First-principles data

compound	symmetry	case	method	remark	top optical phonon [cm⁻¹]	measured
TiSiO4	Cmmm	-	DFT-PBE	without LO-TO splitting	829	-
hcp Li	P6₃/mmc	under uniaxial strain of +1% in the [11-20] direction	PET-MAD-S 1.6 (machine-learned potential)	without LO-TO splitting	301	-
rhombohedral ordered In₀.₅Al₀.₅Sb	R3m	under uniaxial strain of -1% in the [0001] direction	DFT-PBE	without LO-TO splitting	302	-
TiSnS4	Imma	-	DFT-PBE	without LO-TO splitting	342	-
orthorhombic TiPtAl₂	Pmc2₁	-	EAM (force field)	without LO-TO splitting	324	-
rhombohedral Sb	R-3m	+2% uniaxial strain along [11-20], other dimensions held	DFT-PBE	without LO-TO splitting	148	Sb (R-3m): highest zone-centre phonon 150 cm⁻¹ (at room temperature, by Raman spectroscopy, on crystalline antimony of 99.999% purity)
monoclinic ordered Sc₀.₅Al₀.₅N	Cm	fixed InAlN₂ cell	DFT-PBEsol	without LO-TO splitting	647	-
trigonal ZrSi₇C₈	P3m1	-	PET-OMAD-S (machine-learned potential)	without LO-TO splitting	897	-
cubic AlP	F-43m	fixed AlAs cell	DFT-PBE	without LO-TO splitting	368	unstrained AlP (F-43m): zone-centre TO phonon 54.6 meV (300 K)
rhombohedral ordered Sn₀.₁₂₅Ge₀.₁₂₅Si₀.₇₅	R3m	pressure: 1 GPa	DFT-PBE	without LO-TO splitting	470	-
cubic PbTiO₃	-	-	PET-OMat-S (machine-learned potential)	without LO-TO splitting	462	PbTiO3 (tetragonal, P4mm): highest zone-centre phonon 794 cm⁻¹ (single crystal, A1(LO3) mode, Raman)
tetragonal CdO	P4/nmm	-	PBE+D3(BJ)	without LO-TO splitting	445	CdO (rocksalt, Fm-3m): highest zone-centre phonon 262 cm⁻¹ (infrared measurements)
hexagonal PbSiC₂	P6₃mc	-	PET-OMat-S+D3(BJ) (machine-learned potential)	without LO-TO splitting	891	-
KYHf2S6	Amm2	-	MACE-MPA-0 (machine-learned potential)	without LO-TO splitting	406	-
orthorhombic TaVS₅	Amm2	-	SevenNet-0 (machine-learned potential)	without LO-TO splitting	482	-
trigonal Te	P3₁21	under uniaxial strain of +1.5% in the [1-100] direction	DFT-PBEsol	without LO-TO splitting	127	unstrained Te (hexagonal (trigonal) tellurium, P3121): highest zone-centre phonon 141.1 cm⁻¹ (Raman)
hexagonal WS₂	P6₃/mmc	fixed WSe₂ cell	DFT (LDA)	without LO-TO splitting	414	WS2 (P63/mmc): highest zone-centre phonon 438 cm⁻¹ (at 300 K, by infrared reflectance, on a pressed pellet)
trigonal CaGaGeH	P3m1	-	DFT-r2SCAN	without LO-TO splitting	1250	-
tetragonal La₂MnCoSi₂	P-4m2	-	MACE-MPA-0 (machine-learned potential)	without LO-TO splitting	306	-
Be3CdS2Te2	R3m	-	MACE-MPA-0 (machine-learned potential)	without LO-TO splitting	516	-
hexagonal ordered Nb₀.₅Ta₀.₅N	P-6m2	-	MACE-MPA-0 (machine-learned potential)	without LO-TO splitting	629	-
L10 NiFe	P4/mmm	under uniaxial strain of +1.5% in the [001] direction	EAM (force field)	without LO-TO splitting	493	-
zinc blende Sn₀.₅Ge₀.₅	-	-	MS2	without LO-TO splitting	238	-
beta-quartz SiO₂	-	(0001)-plane biaxial strain: -1.6%	PET-MAD-S 1.6 (machine-learned potential)	without LO-TO splitting	1171	unstrained SiO2 (P42/mnm): highest zone-centre phonon 966.2 cm⁻¹ (Raman)